{"compound": "USb", "space_group": "Fm-3m", "method": "MS0", "volume [Å³ per atom]": 28.3, "measured": "volume = 29.85 Å³/atom (diffraction)"}
{"compound": "La2Ir3CuGa4", "space_group": "P-4m2", "system": "under biaxial strain of +1% in the (110) plane", "method": "PET-OMAD-S (machine-learned potential)", "volume [Å³ per atom]": 18.4}
{"compound": "Zr2PdSi2", "space_group": "Immm", "system": "+1% strain applied along the [010] axis", "method": "GGA-PBEsol", "volume [Å³ per atom]": 16.7}
{"compound": "Nb", "space_group": "Im-3m", "method": "GGA-PBEsol", "volume [Å³ per atom]": 17.5, "measured": "volume = 17.98 Å³/atom (diffraction)"}
{"compound": "Pb3CdSSe3", "space_group": "P4mm", "method": "vdW-DF2", "volume [Å³ per atom]": 30.6}
{"compound": "La2GeI2", "space_group": "R-3m", "system": "P = 6 GPa", "method": "PET-OMat-S+D3(BJ) (machine-learned potential)", "volume [Å³ per atom]": 31.2, "measured": "La2GeI2 (R-3m) at ambient pressure: volume = 37.51 Å³/atom (diffraction)"}
{"compound": "magnesium molybdate (MgMoO4)", "space_group": "I41/a", "method": "r²SCAN", "volume [Å³ per atom]": 10.9, "measured": "MgMoO4 (C2/m): volume = 13.23 Å³/atom (293 K, diffraction)"}
{"compound": "Nb2PbO6", "space_group": "C2/c", "method": "GGA-PBEsol", "volume [Å³ per atom]": 13.0, "measured": "Nb2PbO6 (R3m): volume = 13.62 Å³/atom (diffraction)"}
{"compound": "In2Cu", "space_group": "P-3m1", "method": "PET-MAD-S 1.6 (machine-learned potential)", "volume [Å³ per atom]": 21.0}
{"compound": "Cd2TaN3", "space_group": "C2/m", "system": "+1.6% strain applied along the [100] axis", "method": "GGA-PBEsol", "volume [Å³ per atom]": 12.5}
{"compound": "Ga2TeSe", "space_group": "P63mc", "method": "HSE06+D3", "volume [Å³ per atom]": 28.0}
{"compound": "Ba4Ru2SO7", "space_group": "C2/m", "method": "GGA-PBEsol", "volume [Å³ per atom]": 15.9}
{"compound": "InSc3N4", "space_group": "Imm2", "method": "PET-MAD-S 1.6 (machine-learned potential)", "volume [Å³ per atom]": 13.7}
{"compound": "Ca4AsS2Cl", "space_group": "I4/mmm", "method": "GGA-PBEsol", "volume [Å³ per atom]": 23.6}
{"compound": "Fe2CoMn3", "space_group": "P2/m", "system": "under biaxial strain of -1% in the (010) plane", "method": "CHGNet 0.3.0 (machine-learned potential)", "volume [Å³ per atom]": 10.5}
{"compound": "CdSc2Ni", "space_group": "P4/mmm", "method": "MACE-MPA-0 (machine-learned potential)", "volume [Å³ per atom]": 19.1}